Simulation summary

PBE run on wurtzite AlN [P63mc] finished: volume = 10.7 Å³ per atom; vs lab value: volume = 10.43 Å³/atom (diffraction)
PBE run on Ge₅Si₇ [P1], substitutional aluminum on the germanium site (AlGe) (site 5 of 5), 1/10 substitution (remark: doubtful: it includes the strain energy of another functional's geometry) finished: substitution energy = 0.71 eV
PBE run on HfTaNb₂C₄ [Cmmm], substitutional oxygen on the carbon site (OC) (next to 2 Hf, 2 Nb and 2 Ta), 6.25% O doping finished: density of states within about 0.4 eV of the Fermi level = 0.303 states/eV per atom
BLYP run on CuNiSeTe (11-20) [R3m], 3.7-Å-thick slab (remark: doubtful: it includes the strain energy of another functional's geometry) finished: surface energy = 0.00 J/m²
WC run on hexagonal ZnS (10-10), 13.3-Å-thick slab (remark: doubtful: it includes the strain energy of another functional's geometry) finished: surface energy = 0.54 J/m²
EAM (force field) run on FeCo₂Pd [P4mm] finished: shear modulus (Hill average) = 51.20 GPa, Young's modulus (Hill average) = 139.8 GPa, elastic constant C11 = 249.5 GPa, elastic constant C12 = 114.6 GPa, elastic constant C13 = 163.1 GPa, elastic constant C33 = 179.9 GPa
HSE06@PBE run on GeSi5 [P-1], neutral Si vacancy (site 5 of 5), 24-atom cell (remark: doubtful: the cell, or its vacuum, may be too small for this result) finished: computed widest gap near the Fermi level = 0.903 eV, computed gap between filled and empty levels = 0.903 eV
PW91 run on AgAuSSe (11-20) [R3m], 8.0-Å-thick slab finished: computed band gap = 0.00 eV
PBE run on MgTiAgTl (110) [F-43m], 7.2-Å-thick slab finished: work function = 4.11 eV
PBEsol run on LiCaGaAs₂ (11-20) [P3m1], 4.2-Å-thick slab finished: ionization energy = 4.40 eV
LDA run on α-SnO, atomically thin sheet, 1 layer thick finished: electron affinity = 2.73 eV; vs lab value: SnO (P4/nmm): electron affinity = 3.8 eV (printed film about 4 nm thick, UPS)
r²SCAN+D4 run on CuAu-ordered InGaSb₂, neutral gallium monovacancy (VGa), 32-atom supercell (remark: doubtful: the moment doesn't fit the electron count, so bands are partly filled on this k-mesh) finished: net spin moment of the cell = 0.673 μB, largest spin moment on one atom = 0.037 μB
LDA run on PtS2 [P-3m1], sheet, 3 layers finished: ionization energy = 5.61 eV
PBEsol run on GaAlAs₂ (010) [Cm], 10.1-Å-thick slab finished: electron affinity = 4.47 eV
HSE06@PBE run on In₂Si₂O₇ (110) [C2/m], 10.5-Å-thick slab finished: electron affinity = 4.80 eV
PBE run on K, (111) surface slab, ~12 Å thick finished: work function = 2.19 eV
PBEsol run on vacancy-ordered double perovskite K₂OsBr₆, substitutional sulfur on the bromine site (SBr), 1/24 substitution finished: mean distance from the doped site to its nearest neighbour = 2.114 Å, change in volume per atom = -1.463 %
PBE run on HfS₂, atomically thin sheet finished: electron affinity = 5.23 eV
LDA run on Si [Cmcm] finished: volume = 19.6 Å³ per atom; vs lab value: Si (Fd-3m): volume = 20.02 Å³/atom (diffraction)
GLLB-SC run on W2SeTe3 [C2/m] (remark: doubtful) finished: hole mass (harmonic mean over directions) = 1.678 m_e
PBEsol run on NiCuAl₂ (110) [P4/mmm], 6.1-Å-thick slab finished: density of states within about 0.2 eV of the Fermi level = 0.411 states/eV per atom
RPBE run on SnGe₃ (11-20) [R3m], 8.3 Å film with H-terminated surfaces finished: electron affinity = 3.57 eV
PBEsol run on In₂GaAlP₄ (010) [Cm], 4.0-Å-thick slab finished: surface energy = 0.65 J/m²
PET-OMat-S (machine-learned potential) run on Na₂CuO₂ [Immm] finished: volume = 13.5 Å³ per atom